CsCrCl$_3$ (Pm$\bar{3}$m, #221) | DFT-PBE | calculated energy band gap: 0.00 eV
Te (I4$_1$/acd, #142) | DFT-PBE | V/N: 33.9 Å³/atom [experiment: Te (P3221): volume = 33.77 Å³/atom (diffraction)]